Calculated properties

We ran SCAN on NbPt<sub>2</sub> [I4/mmm] and found that its computed band gap is 0.00 eV.
We ran DFT-HSE06 on Ti<sub>2</sub>RhPtSi<sub>2</sub> [P-6m2] and found that its E<sub>form</sub> is -1.00 eV per atom.
When MoIr [Cmmm] is calculated with DFT-r2SCAN, the average volume per atom is 14.9 Å^3/atom. As measured, MoIr (Pmma) has a volume of 14.64 Å³/atom (diffraction).
When CaSc<sub>2</sub>O<sub>4</sub> (calcium scandate) [Fd-3m] is calculated with SevenNet-l3i5+D3(BJ) (machine-learned potential), the softest optical mode frequency at q = 0 (negative if unstable) is 144.0 cm⁻¹.
We ran PET-OMAD-S (machine-learned potential) on hexagonal Al<sub>4</sub>SiC<sub>4</sub> (-1.5% isotropic strain within the (0001) plane) and found that its average volume per atom is 10.9 Å^3/atom. Experimentally, unstrained Al4SiC4 (P63mc) has a volume of 11.20 Å³/atom (298 K, diffraction).
We ran DFT-PBEsol on Mg<sub>4</sub>Ga<sub>2</sub>AsPN<sub>8</sub> [Pm] and found that its average volume per atom is 11.4 Å^3/atom.
We ran DFT-r2SCAN on GaAl<sub>4</sub>Sb<sub>5</sub> [I-4m2] and found that its E<sub>form</sub> is -0.26 eV per atom.
When CuAuAg4 [C2/m] is calculated with MS-B86bl, the density of states within about 0.2 eV of the Fermi energy is 0.273 states/eV per atom.
We ran TASK on TiPdPb [F-43m] and found that its average electron effective mass is 1.06 m₀.
We ran MACE-MPA-0 (machine-learned potential) on Mn2SnNi9 [P-3m1] and found that its c<sub>44</sub> is 78.46 GPa, its isotropic Poisson ratio (VRH) is 0.289, its speed of sound (longitudinal, polycrystalline) is 5.874 km/s, its transverse acoustic velocity v<sub>T</sub> in polycrystalline form is 3.200 km/s and its elastic-constant Debye temperature T<sub>D</sub> is 465.1 K.
We ran MACE-MPA-0 (machine-learned potential) on Mn<sub>3</sub>Rh [Pm-3m] (remark: without LO-TO splitting) and found that its ω<sub>max</sub>(Γ) is 179 cm⁻¹.
We ran RS-DDH on SrCaMgSe<sub>3</sub> [C2/c] and found that its computed band gap is 3.49 eV.
We ran BEEF-vdW on MgNbVO<sub>2</sub>F<sub>8</sub> [Cm] (uniaxially strained by +2.4% along [100]) and found that its computed minimum direct energy gap is 2.594 eV.
We ran DFT-PBEsol on LaYH<sub>4</sub> [P4/mmm] (superlattice, 1/1 stacking) and found that its elastic-constant Debye temperature T<sub>D</sub> is 419.8 K.
When Ag2TeS [Cmc21] is calculated with DFT-PBEsol, the bulk modulus K is 57 GPa.
We ran DFT (LDA) on YNi3Zn2 [P6/mmm] and found that its density of states within about 0.2 eV of the Fermi energy is 0.480 states/eV per atom.
We ran DFT (LDA) on Ga<sub>3</sub>Al<sub>3</sub>P<sub>2</sub>As<sub>4</sub> [P3m1] and found that its average electron effective mass is 0.15 m₀.
We ran AM05 on BeZn<sub>7</sub>S<sub>5</sub>Se<sub>3</sub> [P3m1] and found that its average electron effective mass is 0.16 m₀.
When hcp Ar [P63/mmc] (at 4 GPa) is calculated with HSE06+D3, the average volume per atom is 27.2 Å^3/atom.
We ran DFT-HSE06 on In<sub>2</sub>GaNAs<sub>2</sub> [P3m1] and found that its bulk modulus K is 77 GPa.
When ZrFeRhGa [F-43m] (-0.75% isotropic strain within the (001) plane) is calculated with HSEsol (remark: doubtful), the computed band gap is 0.75 eV.
When SrAl<sub>2</sub>O<sub>4</sub> (strontium aluminate) [Fd-3m] is calculated with DFT-r2SCAN, the softest optical mode frequency at q = 0 (negative if unstable) is 140.8 cm⁻¹, the orientationally averaged electronic relative permittivity ε<sub>r</sub>,∞ is 3.275, the directionally averaged long-wavelength refractive index is 1.810 and the double refraction (n<sub>e</sub> − n<sub>o</sub>) is 0.000. As measured, SrAl2O4 (P21) has a refractive index of 1.649 (at 589 nm, least principal value).
When Pb<sub>2</sub>Sn<sub>2</sub>SeTe<sub>3</sub> [R3m] (ε<sub>biax</sub> = +1% in the (0001) plane, all other strains zero) is calculated with DFT-r2SCAN, the total energy per atom referenced to zero strain is 1.882 meV/atom and the average in-plane normal stress (+ tensile, − compressive) is 0.846 GPa.
When LaCuRhGe<sub>2</sub> [I-4m2] is calculated with r2SCAN+rVV10, the average volume per atom is 18.4 Å^3/atom.